{"formula": "cadmium manganese ruthenium oxide CdMn3Ru4O12", "sg": "Im-3, No. 204", "xc": "r2SCAN meta-GGA", "net magnetic moment μ [μB/atom]": 0.85}
{"formula": "Ga4SbN3", "sg": "P-43m, No. 215", "case": "lattice fixed to that of Ga4AsN3", "xc": "GGA-PBE", "calculated VBM–CBM gap [eV]": 0.00}
{"formula": "NbTaCN", "sg": "Pmm2, No. 25", "case": "uniaxial strain ε = +3% along [010]", "xc": "DFT-LDA", "mean density of states in a window of roughly ±0.2 eV centred on EF [states/eV per atom]": 0.558, "Fermi velocity averaged over the Fermi surface [10⁵ m/s]": 3.538}
{"formula": "TiPbO2S", "sg": "Amm2, No. 38", "case": "pressurized to 8 GPa", "xc": "GGA-PBE", "maximum first-shell bond length around titanium [Å]": 1.800, "relative volume variation [%]": -8.319}
{"formula": "zincblende GaAs", "xc": "WC", "formation energy per atom [eV/atom]": -0.33, "experiment": "formation enthalpy -71 kJ/mol, or -0.368 eV/atom (298 K)"}
{"formula": "SrFeNO2", "sg": "P4/mmm", "xc": "GGA-PBE", "a [Å]": 3.995, "cell parameter along the c axis [Å]": 3.617, "theoretical density [g/cm3]": 5.449, "average nearest-neighbor distance [Å]": 2.061}
{"formula": "ZrSnS4", "case": "sheet", "xc": "WC", "calculated direct gap Eg,dir [eV]": 0.840}
{"formula": "rutile (TiO2)", "case": "uniaxial strain ε = -2% along [001]", "xc": "GGA-PBE", "remark": "without LO-TO splitting", "highest optical phonon frequency at Γ [cm^-1]": 773, "experiment": "unstrained TiO2 (rutile, P42/mnm): highest zone-centre phonon 24.78 THz (B2g mode, Raman scattering)"}
{"formula": "tantalum niobium vanadium nitride TaNb2V2N5", "sg": "R3m, No. 160", "case": "pressurized to 8 GPa", "xc": "GGA-PBE", "relative volume variation [%]": -2.455}
{"formula": "LaTiO3", "sg": "P-3m1", "xc": "DFT-LDA", "net magnetic moment μ [μB/atom]": 0.00, "experiment": "LaTiO3 (phase not stated): saturation moment per atom 0.0014 μB (4.2 K, weak ferromagnet)"}
{"formula": "Sc2Ge2Se2S3", "sg": "P3m1, No. 156", "case": "biaxial ε∥ = +0.5%, (0001) plane", "xc": "DFT-LDA", "V/N [Å3/atom]": 20.6}
{"formula": "HfSSe", "sg": "C2/m, No. 12", "case": "pressurized to 1.5 GPa", "xc": "HSE06 hybrid DFT", "remark": "doubtful: the step to a band edge, which was taken from another method's bands, may not hold here", "calculated direct gap Eg,dir [eV]": 0.874}
{"formula": "scandium indium gallium selenide Sc2InGaSe6", "sg": "R3, No. 146", "xc": "vdW-DF-cx", "elastic tensor component C13 [GPa]": 51.09, "elastic tensor component C33 [GPa]": 95.41, "elastic tensor component C44 [GPa]": 22.01, "Hill-averaged Poisson ratio": 0.355, "longitudinal wave velocity of the polycrystalline aggregate [km/s]": 4.355, "vt (polycrystal) [km/s]": 2.066}
{"formula": "titanium vanadium oxide TiVO4", "sg": "Cmmm, No. 65", "xc": "GGA-PBE", "formation energy per atom [eV/atom]": -2.65}
{"formula": "Al3Y2BN6", "sg": "P3m1, No. 156", "xc": "GGA-PBE", "hole effective mass mh* harmonically averaged over directions [m_e]": 1.103}
{"formula": "iron cobalt nickel boride Fe2CoNiB4", "sg": "Pm, No. 6", "case": "(100) biaxial strain, ε∥ = -1.5%, ε⊥ = 0", "xc": "GGA-PBE", "mean density of states in a window of roughly ±0.2 eV centred on EF [states/eV per atom]": 0.436, "spin polarisation near the Fermi level [%]": -56.69, "maximum spin magnetic moment on a single atom [Bohr magnetons]": 0.819}
{"formula": "VMoSeTe3", "sg": "P3m1, No. 156", "xc": "MACE-MPA-0 (machine-learned potential)", "remark": "doubtful: it includes the strain energy of another functional's geometry", "formation energy per atom [eV/atom]": -0.40}
{"formula": "yttrium aluminum gallium nitride YAlGa2N4", "sg": "I-4, No. 82", "case": "uniaxial strain ε = -1.6% along [001]", "xc": "HSE06@PBE", "calculated direct gap Eg,dir [eV]": 3.700}
{"formula": "SnGeSiN4", "sg": "Cm, No. 8", "case": "biaxial ε∥ = -1%, (001) plane", "xc": "PBE0@PBE", "calculated direct gap Eg,dir [eV]": 3.040}
{"formula": "Au-In-Sn compound Au2InSn", "sg": "P4mm, No. 99", "case": "pressurized to 4 GPa", "xc": "PET-OMat-S (machine-learned potential)", "V/N [Å3/atom]": 22.4}
{"formula": "LiNaI6O16", "sg": "P-4, No. 81", "xc": "r2SCAN meta-GGA", "V/N [Å3/atom]": 15.5}
{"formula": "scandium aluminum nitride Sc3AlN4", "sg": "R-3m, No. 166", "xc": "HSEsol", "calculated VBM–CBM gap [eV]": 1.17}
{"formula": "Nb-W-Co compound NbWCo4", "sg": "F-43m, No. 216", "xc": "GGA-PBEsol", "net magnetic moment μ [μB/atom]": 0.14}
{"formula": "rubidium calcium indium phosphide RbCaInP2", "sg": "P-4m2, No. 115", "case": "biaxial ε∥ = -2.4%, (001) plane", "xc": "HSE06@PBE", "calculated VBM–CBM gap [eV]": 1.68}
{"formula": "FeSbS2Te2", "sg": "P-6m2, No. 187", "xc": "SCAN", "net magnetic moment μ [μB/atom]": 0.33}
{"formula": "CdLi2GeO4", "sg": "C2/m, No. 12", "xc": "SevenNet-l3i5 (machine-learned potential)", "formation energy per atom [eV/atom]": -1.64}
{"formula": "iridium nitride Ir2N", "sg": "P63/mmc, No. 194", "xc": "GGA-PBE", "formation energy per atom [eV/atom]": 0.98}
{"formula": "indium gallium aluminum oxide InGa2AlO6", "sg": "R3, No. 146", "case": "uniaxial ε_[1-100] = +3%, ε⊥ = 0", "xc": "MACE-MPA-0 (machine-learned potential)", "energy difference ΔE with respect to the unstrained lattice [meV/atom]": 9.092, "uniaxial stress (tension positive) [GPa]": 9.019}
{"formula": "Ti-Ta-Al compound Ti3Ta2Al11", "sg": "P4mm, No. 99", "xc": "PET-MAD-S 1.6 (machine-learned potential)", "V/N [Å3/atom]": 15.8}
{"formula": "Li6SbAsO8", "sg": "P2, No. 3", "xc": "HSE06@PBE", "calculated direct gap Eg,dir [eV]": 5.120}
{"formula": "wurtzite GaP", "sg": "P63mc", "xc": "GGA-PBE", "V/N [Å3/atom]": 21.3, "experiment": "GaP (F-43m): volume 20.24 Å³/atom (diffraction)"}
{"formula": "SnHfS2Te2", "sg": "P3m1, No. 156", "case": "biaxial ε∥ = -1%, (0001) plane", "xc": "PBE+D3(BJ)", "lattice strain perpendicular to the (0001) planes [%]": 0.736}